First-principles data

Formula & Space group & Case & Method & Remark & E$_f$ [eV per atom] & lab value \\
\hline
Si1 U3 & I4/mcm, No. 140 & - & r²SCAN, corrected for spin-orbit coupling & - & -0.26 & formation enthalpy = -100 kJ/mol, or -0.27 eV/atom (fluorine bomb calorimetry) \\
Heusler Rh$_2$CuSn & - & based on the r2SCAN crystal structure & RPA & from white Sn & -0.44 & - \\